Simulation summary

formula & space group & method & volume [A^3/atom] & experiment \\
\hline
hexagonal Y2ScAlO6 & P-6m2 & MACE-MPA-0 (machine-learned potential) & 13.0 & - \\
trigonal NiCuAl & P3m1 & PBE & 12.6 & - \\
trigonal In9AlGa2Te3Se9 & P31m & PET-MAD-S 1.6+D3(BJ) (machine-learned potential) & 29.4 & - \\
monoclinic ordered Au2As2.5P0.5 & Cm & PBEsol & 21.4 & - \\
pyrite-type platinum diantimonide & Pa-3 & PBE & 23.4 & volume 22.28 Å³/atom (diffraction) \\
hexagonal BaMg4Y & P-6m2 & WC & 28.3 & - \\
hexagonal Y3Ag3Pb2Si & P-62m & PET-MAD-S 1.6 (machine-learned potential) & 23.0 & - \\
SrHfO3 & Imma & PBE & 14.0 & - \\